With G₀W₀@r2SCAN, we obtain for AlIn₂Sb₃ in I4̄m2, #119 a computed G₀W₀ quasiparticle band gap of 0.96 eV.
With G₀W₀@r2SCAN, we obtain for Cs₃Te₂S in P6̄2m, #189 a computed G₀W₀ quasiparticle band gap of 2.44 eV.
With G₀W₀@r2SCAN, we obtain for antifluorite K₂Te a computed G₀W₀ quasiparticle band gap of 4.03 eV.
Calculations on NaSr2IO6 in P21/c with G₀W₀@r2SCAN yield a computed G₀W₀ quasiparticle band gap of 5.79 eV.
With G₀W₀@r2SCAN, we obtain for SrLa2O4 in Pnma a computed G₀W₀ quasiparticle band gap of 5.27 eV.
Calculations on KHoTe4 in P4/nbm (atoms: as cut) with G₀W₀@r2SCAN (remark: 4f levels left out) yield a computed G₀W₀ quasiparticle band gap of 0.95 eV.
Calculations on ordered Mg₀.₂Zn₀.₈O in I4/m, #87 with G₀W₀@r2SCAN yield a computed G₀W₀ quasiparticle band gap of 3.55 eV. In the lab, Mg0.2Zn0.8O (wurtzite, P63mc) shows a band gap of 3.58 eV (film, 300 K, UV-Vis transmittance and reflectance).
Calculations on Bi₂CaTe₄ in R3̄m, #166 with G₀W₀@r2SCAN yield a computed G₀W₀ quasiparticle band gap of 1.16 eV.